{"formula": "theta-alumina", "case": "(100) facet, 22.9 Å thick", "experiment": "Al2O3 (phase not stated): electron affinity 1 eV", "xc": "GGA-PBE", "electron affinity χ [eV]": 2.47}
{"formula": "tetragonal Ag₂SrSi₂", "sg": "I4/mmm, #139", "experiment": "volume 20.11 Å³/atom (diffraction)", "xc": "GGA-PBE", "volume per atom [Å³/atom]": 20.5}
{"formula": "NaCl-type zinc sulfide", "xc": "PET-OMat-S (machine-learned potential)", "frequency of the highest optical mode at Γ in the computed cell [cm-1]": 260.3}
{"formula": "monoclinic NbSSe", "sg": "Cm, #8", "xc": "GGA-PBE", "density of electronic states g(E) within roughly 0.4 eV on either side of the Fermi level [states/eV per atom]": 0.666}
{"formula": "orthorhombic titanium monosilicide", "sg": "Cmmm, #65", "case": "(100) facet, 10.9 Å thick", "xc": "GGA-PBE", "mean distance to the closest neighbouring atom [Å]": 2.622, "film thickness (nucleus to nucleus) [Å]": 9.133, "shortest interatomic distance [Å]": 2.592}
{"formula": "monoclinic SnGe₃Te₄", "sg": "Cm, #8", "case": "point defect V(Te)× (site 1 of 3), relative to the pure elements, supercell of 24 atoms", "xc": "BLYP", "remark": "doubtful: it includes the strain energy of another functional's geometry", "formation energy E_f [eV]": 0.75}
{"formula": "rhombohedral ZnHgS₂", "sg": "R3m, #160", "case": "(11-20) facet, 7.9 Å thick", "xc": "GGA-PBE", "electron affinity χ [eV]": 4.14}
{"formula": "cubic AlRu₂Mo", "sg": "Fm-3m, #225", "case": "(110) facet, 6.4 Å thick", "xc": "GGA-PBEsol", "γ_surf [J m-2]": 2.46}